Calculated properties

[GW (G₀W₀@HSE06)] AlB3N4 (P-4m2), +1.5% [110] uniaxial strain: calculated E_gap = 5.1 eV
[HSE06] BaNiAs (P-6m2): calculated E_gap = 0.0 eV
[LAK] WCu5 (R32), in the WPt5 lattice: calculated E_gap = 0.0 eV
[vdW-DF-cx] HfGeO4 (Cmmm): calculated E_gap = 1.6 eV
[HSE06] Sc2AlN3 (I4/mmm), external pressure of 1.5 GPa: calculated E_gap = 1.3 eV
[HSE06] β-MoGe2, under +1.5% shear between [001] and [100]: calculated E_gap = 0.0 eV [lab value: unstrained MoGe2 (phase not stated): band gap = 0 eV (metallic, no gap)]
[r2SCAN+SOC] In5Al3P8 (Cm), on the lattice of In5Al3As8: calculated E_gap = 1.2 eV
[HSE12] Sr2CrNbO6 (C2/m) (remark: not the ground state): calculated E_gap = 4.0 eV [lab value: Sr2CrNbO6 (Fm-3m): band gap = 2.36 eV (diffuse reflectance)]
[PBEsol] IrPdHf2 (Fm-3m): calculated E_gap = 0.0 eV
[r2SCAN0+SOC] BaScS2F (P4/mmm): calculated E_gap = 3.2 eV
[BEEF-vdW] In4N2AsSb (Pmm2): calculated E_gap = 0.0 eV
[HISS] Pt3AuZn2 (P4/mmm): calculated E_gap = 0.0 eV
[GLLB-SC] B1 AlN: calculated E_gap = 7.8 eV [lab value: AlN (2H, P63mc): band gap = 6.2 eV (direct)]
[HSE06] CsLiTiF6 (P312): calculated E_gap = 7.0 eV
[LDA] HfZrWC2 (R3m): calculated E_gap = 0.0 eV
[HSE06] TeO3 (R-3c), +0.8% isotropic strain within the (10-10) plane: calculated E_gap = 2.8 eV [lab value: unstrained TeO3 (VF3-type rhombohedral (phase I, beta-TeO3), R-3c): band gap = 3.25 eV (powder)]